First-principles data

PBEsol run on TaSiCSn in No. 25 finished: average volume per atom = 17 Å3/atom
PBE run on lanthanum ruthenium gallium oxide La₂RuGaO₆ in No. 123 finished: total magnetic moment per atom = 0.1 μB per atom
PBE run on Hf-Fe-Pt compound Hf₂FePt₃ in No. 166 finished: average DOS within approximately ±0.2 eV of the Fermi level = 0.824 states/eV per atom, near-EF spin polarization = -54.39 %, largest atomic spin magnetic moment = 2.444 μB
LDA run on MoSSe, sheet (remark: doubtful) finished: conduction band minimum below the vacuum level = 4.5 eV
PBE run on zinc hafnium lead oxide Zn₂HfPbO₆ in No. 146 finished: computed Eg (direct) = 1.496 eV
GFN1-xTB (tight binding) run on titanium vanadium nitride TiVN₂ in No. 25, -1% isotropic strain within the (010) plane finished: average volume per atom = 9 Å3/atom
r2SCAN run on sodium bismuth sulfide NaBiS₂ in No. 141 (remark: doubtful: it includes the strain energy of another functional's geometry) finished: ΔHf = -0.9 eV/atom
PBEsol run on silver indium tin antimonide Ag₅InSnSb in No. 25, +1.5% isotropic strain within the (001) plane (remark: doubtful) finished: a-axis lattice constant = 4.912 angstrom, b-axis lattice constant = 6.274 angstrom, maximum first-shell Sn–neighbour separation r_max = 3.137 angstrom
WC run on titanium tantalum silicide TiTaSi in No. 62, fixed HfTaSi cell finished: computed Eg = 0.0 eV
PET-MAD-S 1.6+D3(BJ) (machine-learned potential) run on AlTaO4 in C2/m, -1.5% biaxial strain in the (001) plane finished: strain energy Es = 6.943 meV per atom, mean in-plane normal stress in the tension-positive convention = -6.511 GPa
PBEsol run on CaAl2Si2-type BaCd₂As₂ (remark: without LO-TO splitting) finished: maximum zone-center phonon frequency (no LO-TO splitting) = 165 cm^-1
rev-vdW-DF2 run on P4S5 in P21/m, +1.5% uniaxial strain along [001], other dimensions held finished: strain energy Es = 0.309 meV per atom, tension-positive uniaxial stress = 0.393 GPa
Tersoff (force field) run on GeSi13 in R3m finished: lowest Γ-point phonon frequency excluding acoustic modes (imaginary reported as negative) = 59.26 cm^-1
PBE run on Sn4Se5S3 in Cm (remark: doubtful) finished: hole eff. mass (directional harmonic avg.) = 0.651 m₀
HSE06@PBE run on Si clathrate VIII, +2.4% [001] uniaxial strain finished: computed Eg = 1.7 eV [observed: unstrained Si (phase not stated): band gap 1.17 eV (minimum gap)]
PBE+D3(BJ) run on ordered W₀.₅Mo₀.₅O₂ in No. 187 finished: Hill shear modulus = 59.11 GPa, E_VRH = 149.8 GPa, elastic stiffness coefficient c11 = 505.5 GPa, elastic stiffness coefficient c12 = 173.8 GPa, elastic stiffness coefficient c13 = 9.95 GPa
PBE+U run on scandium copper gallium oxide ScCu₂GaO₄ in No. 164 finished: computed Eg = 1.4 eV
r2SCAN run on spinel Zr₃N₄ (remark: doubtful) finished: static dielectric constant ε0 = 87 [observed: Zr3N4 (amorphous): static permittivity 36 (film, grown by atomic layer deposition)]
PBE run on Ge₂SiN₄ in No. 74, shear strain of +5.4% between the [001] and [100] directions finished: computed Eg (direct) = 2.101 eV
PBEsol run on ScInN2 in R-3m finished: lowest Γ-point phonon frequency excluding acoustic modes (imaginary reported as negative) = 133.0 cm^-1, average electronic part of the relative permittivity = 9.101
PBE run on bismuth scandium oxide BiScO₃ in No. 160 finished: ΔHf = -2.3 eV/atom
PBE run on scandium indium nitride Sc₅InN₆ in No. 12, +1% biaxial (001) strain at constant perpendicular cell length finished: avg. NN distance rNN = 2.256 angstrom, smallest first-neighbour distance of indium = 2.343 angstrom, maximum first-shell In–neighbour separation r_max = 2.352 angstrom
PBE run on akimotoite (MgSiO₃) in No. 148, uniaxial [0001] strain of +2%, laterally clamped finished: computed Eg (direct) = 6.098 eV [observed: unstrained MgSiO3 (enstatite, Pbca): band gap 8.8 eV (300 K, normal-incidence specular reflectance)]
PBEsol run on magnesium tantalum oxide MgTa₂O₆ in No. 136, under an applied pressure of 8 GPa finished: lowest Γ-point phonon frequency excluding acoustic modes (imaginary reported as negative) = 41.17 cm^-1, average electronic part of the relative permittivity = 5.174, direction-averaged n(0) = 2.275, extraordinary minus ordinary refractive index = 0.109 [observed: MgTa2O6 (P42/mnm) at ambient pressure: refractive index 2.07 (in the basal plane, direct focusing in a polarizing microscope)]
HSE06@PBE run on tin bromide SnBr₄ in No. 14, under an applied pressure of 6 GPa finished: computed Eg = 3.1 eV
WC run on Ge2Sb2Se2Te3 in Cm, +1.5% uniaxial strain along [100] (remark: doubtful: the gap is so narrow that the bands may be crossed or inverted) finished: computed Eg (direct) = 0.133 eV
rev-vdW-DF2 run on Ge₂As₂Te₅ in No. 164, ordering with P3̄m1 symmetry, 0% of pairs unlike finished: average DOS within approximately ±0.4 eV of the Fermi level = 0.390 states/eV per atom, ΔE relative to the P3̄m1 ordered structure (29% unlike pairs) = 23.60 meV per atom
PBE run on epsilon-TaN in No. 189, -1.5% isotropic strain within the (101̄0) plane finished: computed Eg = 0.0 eV [observed: unstrained TaN (ε, hexagonal, P-62m): band gap 0 eV (a metal, no gap)]
GLLB-SC run on GeSc₂Se₂Te₂ in No. 44, -3% [001] uniaxial strain finished: computed Eg = 0.7 eV
r2SCAN run on Ti-Co compound TiCo in No. 221 (remark: not the ground state) finished: average DOS within approximately ±0.2 eV of the Fermi level = 0.606 states/eV per atom, Fermi velocity averaged over the Fermi surface = 4.177 10⁵ m/s, largest atomic spin magnetic moment = 1.366 μB
PBEsol run on scandium titanium oxide Sc₂Ti₂O₇ in No. 227, fixed Yb₂Ti₂O₇ cell finished: lowest Γ-point phonon frequency excluding acoustic modes (imaginary reported as negative) = -179.9 cm^-1, average electronic part of the relative permittivity = 6.670, direction-averaged n(0) = 2.583, extraordinary minus ordinary refractive index = 0.000
PBEsol run on InGa₂PSb₂ in No. 119 finished: a-axis lattice constant = 4.247 angstrom, unit-cell parameter c = 18.20 angstrom, mass density = 5.347 g/cm^3, avg. NN distance rNN = 2.566 angstrom